Task: estimate the HSE06 result for the point defect Zn_{Cd} (4-fold site) in orthorhombic Cd2OS [Pnma] (1 out of 16).
Answer: computed largest gap near E_F 1.260 eV and computed occupied-unoccupied gap 1.260 eV

Q: What does BEEF-vdW give for the neutral point defect V_{Sr} (next to 2 S and 4 Se) in monoclinic Sr4SSe3 [P2/c] (32 atoms per supercell) (remark: doubtful: the moment doesn't fit the electron count, so bands are partly filled on this k-mesh)?
A: The computed largest gap near E_F is 2.443 eV and the computed occupied-unoccupied gap is 0.000 eV.

Task: estimate the HSE06 result for the neutral point defect As_{i} in orthorhombic Ga8AsSb7 [Amm2] (32 atoms per supercell).
Answer: computed largest gap near E_F 0.426 eV, computed occupied-unoccupied gap 0.426 eV, net spin magnetisation per cell 1 μ_B and max. atomic spin moment m_s 0.325 μ_B

Task: estimate the HSE06 result for the point defect I_{Se} (next to 1 Hg and 3 Mg) in orthorhombic MgHgSe2 [Pmn21] (1 out of 16).
Answer: computed largest gap near E_F 1.108 eV and computed occupied-unoccupied gap 0.000 eV

Task: estimate the HSE06 result for the point defect Te_{Hf} in 1T-HfSe2 (with 11.1% tellurium).
Answer: computed largest gap near E_F 1.413 eV and computed occupied-unoccupied gap 1.413 eV
When undoped HfSe2 (P-3m1) is measured, the band gap is 1.24 eV (300 K, transmittance and thermoreflectance).

Q: What does TM give for the neutral point defect V_{Sr} in rhombohedral Li4SrBi2 [R-3m] (49 atoms per supercell)?
A: The computed largest gap near E_F is 0.570 eV and the computed occupied-unoccupied gap is 0.000 eV.

Q: What does DD-r2SCANH give for delta-SrSiO3?
A: The computed largest gap near E_F is 8.101 eV and the computed occupied-unoccupied gap is 8.101 eV.

Task: estimate the HSE06 result for the neutral point defect K_{i} in monoclinic CsKO [C2/m] (36 atoms per supercell) (remark: doubtful).
Answer: computed largest gap near E_F 1.159 eV and net spin magnetisation per cell 1 μ_B

Q: What does HSE06+D3(BJ) give for Ga substituting for Hf in 1T-HfS2 [P-3m1] (1 in 9)?
A: The computed largest gap near E_F is 1.079 eV and the computed occupied-unoccupied gap is 0.000 eV.
As measured, undoped HfS2 (P-3m1) has a band gap of 2.0 eV (indirect).

Q: What does HSE06 give for Si substituting for As in zircon-type ScAsO4 [I41/amd] (25% Si)?
A: The computed largest gap near E_F is 4.716 eV, the computed occupied-unoccupied gap is 0.827 eV, the net spin magnetisation per cell is 1 μ_B and the max. atomic spin moment m_s is 0.216 μ_B.

Q: What does r2SCAN give for the point defect Lu_{Sn} in columbite-type SnO2 (with 25% lutetium)?
A: The computed largest gap near E_F is 2.512 eV and the computed occupied-unoccupied gap is 0.000 eV.
Experiment gives SnO2 (Pbcn) a band gap of 3.74 eV (film, optical transmission).

Task: estimate the r2SCAN result for C substituting for N (1-fold site) in LiN3 [R-3m] (1 in 24).
Answer: computed largest gap near E_F 2.844 eV and computed occupied-unoccupied gap 0.000 eV

Task: estimate the DD-r2SCANH result for In substituting for Ga in Ga2Al2AsSb3 [P-4m2] (1 in 8).
Answer: computed largest gap near E_F 1.111 eV and computed occupied-unoccupied gap 1.111 eV

Q: What does DD-r2SCANH give for a neutral Sb vacancy (2-fold site) in CsRbSb2S4 [C2] (32-atom cell)?
A: The computed largest gap near E_F is 1.820 eV, the net spin magnetisation per cell is 1 μ_B and the max. atomic spin moment m_s is 0.110 μ_B.

Q: What does HSE06+D3(BJ) give for monoclinic ZrTiS4 [C2/m]?
A: The computed largest gap near E_F is 1.083 eV and the computed occupied-unoccupied gap is 1.083 eV.

Task: estimate the HSE06 result for the point defect Hf_{Sc} in trigonal YSc2Al3N6 [P-3m1] (1 out of 8).
Answer: computed largest gap near E_F 0.679 eV and computed occupied-unoccupied gap 0.000 eV

Q: What does DD-r2SCANH give for the point defect Mn_{B} in wurtzite BP [P63mc] (1 out of 36)?
A: The computed largest gap near E_F is 0.516 eV, the computed occupied-unoccupied gap is 0.000 eV, the net spin magnetisation per cell is 4 μ_B and the max. atomic spin moment m_s is 3.623 μ_B.
In experiments on undoped BP (F-43m), the band gap is 2.1 eV.

Q: What does HSE12s give for the point defect Br_{F} (7-fold site) in rhombohedral SrAg6F8 [R-3] (1 out of 16)?
A: The computed largest gap near E_F is 2.473 eV and the computed occupied-unoccupied gap is 2.473 eV.

Q: What does HSE06 give for LiCa2NTe [P4/mmm]?
A: The computed largest gap near E_F is 1.332 eV and the computed occupied-unoccupied gap is 1.332 eV.

Task: estimate the PBEsol result for an isolated sheet of CoAlCl6.
Answer: computed largest gap near E_F 1.413 eV and computed occupied-unoccupied gap 1.413 eV

Task: estimate the HSE06 result for the neutral point defect H_{i} in monoclinic Hf2SnGeO8 [P2/m] (24 atoms per supercell).
Answer: computed largest gap near E_F 3.669 eV and computed occupied-unoccupied gap 0.000 eV

Q: What does HSE06 give for Cd substituting for Ga in GaO [Immm] (1 in 18)?
A: The computed largest gap near E_F is 2.614 eV and the computed occupied-unoccupied gap is 0.000 eV.

Q: What does r2SCAN+D3(BJ)-ATM give for a neutral O interstitial in BiVO4 [Pnna] (48-atom cell)?
A: The computed largest gap near E_F is 1.831 eV and the computed occupied-unoccupied gap is 1.831 eV.

Task: estimate the HSE06 result for GaAl6P7 [R3].
Answer: computed largest gap near E_F 2.299 eV and computed occupied-unoccupied gap 2.299 eV